DFT results

With DFT-PBEsol, we obtain for L10 FeNi in P4/mmm (P = 15 GPa) a unit-cell parameter a of 2.411 Å, a unit-cell edge length c of 3.479 Å, a density of 9.404 g/cm^3, a mean nearest-neighbor separation of 2.411 Å, a min. Ni–1NN distance of 2.411 Å and a longest Ni bond length in the first coordination shell of 2.436 Å. Experiment gives FeNi (tetrataenite, P4/mmm) at ambient pressure a density of 8.28 g/cm³. Experiment gives FeNi (tetrataenite, tetraauricupride type, P4/mmm) at ambient pressure a = 2.533, c = 3.582 Å (primitive tetragonal cell, Z=1).
Calculations on Ruddlesden–Popper FeSr2O3F (ferromagnetic) with WC (remark: doubtful: it includes the strain energy of another functional's geometry) yield an enthalpy of formation of -2.56 eV atom⁻¹.
With DFT (r2SCAN), we obtain for Hf3NbO8 (hafnium niobium oxide) in Cmmm a N(E) within ~0.4 eV of EF of 0.410 states/eV per atom.
Calculations on MgSn2O5 (magnesium tin oxide) in Cmcm with DFT-PBE (remark: doubtful: it includes the strain energy of another functional's geometry) yield an enthalpy of formation of -1.88 eV atom⁻¹.
With DFT-PBEsol, we obtain for SnCdSe2 in P4/mmm a wavenumber of the lowest-lying optical phonon at the Brillouin zone centre (negative if imaginary) of 39.58 cm⁻¹.
With DFT (r2SCAN), we obtain for Na2Si2O5 in Ccc2 (-0.5% biaxial strain parallel to (001)) a CBM effective mass of 0.52 m0.
Calculations on Ba3BPO3 in P6_3/mmc (-1% biaxial strain parallel to (0001)) with DFT-PBEsol yield an εs of 15.7.
Calculations on GeAl in Cmmm with DFT (LDA) yield a N(E) within ~0.2 eV of EF of 0.428 states/eV per atom and a Fermi-surface average of vF of 14.00 10⁵ m/s.
With DFT-PBEsol, we obtain for intermetallic MnCo in Pm-3m a unit-cell parameter a of 2.809 Å, a density of 8.531 g/cm^3, a mean nearest-neighbor separation of 2.433 Å, a min. Mn–1NN distance of 2.433 Å and a longest Mn bond length in the first coordination shell of 2.433 Å.
Calculations on FeSi-type RuSi with SevenNet-0 (machine-learned potential) yield a wavenumber of the lowest-lying optical phonon at the Brillouin zone centre (negative if imaginary) of 101.4 cm⁻¹.
Calculations on Ga2PSb in P-4m2 with DFT-PBEsol yield a volume per atom of 24.0 Å3/atom.
Calculations on Ag2NiV2F14 (silver nickel vanadium fluoride) in C2/m with PBE+U yield a volume per atom of 13.6 Å3/atom.
With DFT-PBEsol, we obtain for Na3CuO2 (sodium copper oxide) in Ibam (-0.8% biaxial strain parallel to (001)) a longest Cu bond length in the first coordination shell of 1.865 Å and a lattice strain perpendicular to the (001) planes of 0.527 %.
With DFT-PBE, we obtain for BaIn4Si3 (barium indium silicide) in P4/mmm (+2.4% uniaxial deformation along [100]) a volume per atom of 26.5 Å3/atom.
With MACE-MPA-0 (machine-learned potential), we obtain for NbAsO5 in P4/nmm an enthalpy of formation of -2.04 eV atom⁻¹.
With DFT-PBEsol, we obtain for Li2CO3 in C2/m (remark: without LO-TO splitting) a highest-frequency Γ mode without LO–TO splitting of 1469 cm⁻¹. In the lab, Li2CO3 (C2/c) shows a highest zone-centre phonon of 1468 cm⁻¹ (powder, ATR infrared spectroscopy).
Calculations on SnGe2Sb2Se6 in R3m with r²SCAN+rVV10 yield a N(E) within ~0.4 eV of EF of 0.165 states/eV per atom.
Calculations on GeZr2O6 in C222 (lattice parameters set to GeTi2O6 values) with DFT-PBE (remark: without LO-TO splitting) yield a highest-frequency Γ mode without LO–TO splitting of 1067 cm⁻¹.
Calculations on Cu2NiO4 (copper nickel oxide) in Imma (-1.5% biaxial strain parallel to (001)) with PW91 yield a N(E) within ~0.4 eV of EF of 0.673 states/eV per atom, a strain energy per atom of 1.884 meV per atom and an average in-plane stress (tensile positive) of -1.986 GPa.
With DFT-PBE, we obtain for Sn3Si (tin silicide) in R3m a N(E) within ~0.2 eV of EF of 0.086 states/eV per atom.
Calculations on In4TeSe2S in Cm with PBE0@PBE yield a calculated bandgap energy of 1.35 eV.
With DFT (r2SCAN), we obtain for a 2D sheet of MoReSe4 (molybdenum rhenium selenide) (+1% equibiaxial in-plane strain) a N(E) within ~0.2 eV of EF of 0.423 states/eV per atom.
Calculations on MgPtO2 (magnesium platinum oxide) in R-3m with SevenNet-0 (machine-learned potential) yield a Voigt–Reuss–Hill shear modulus of 31.60 GPa, a VRH-averaged elastic modulus E of 85.02 GPa, an elastic constant C11 of 95.84 GPa, an elastic constant C12 of 64.92 GPa, an elastic constant C13 of 76.69 GPa and an elastic constant C33 of 298.1 GPa.
With DFT-PBE, we obtain for L12 ZnPt3 (lattice parameters set to Pt3Ag values) (remark: doubtful) a Fermi-surface average of vF of 3.806 10⁵ m/s.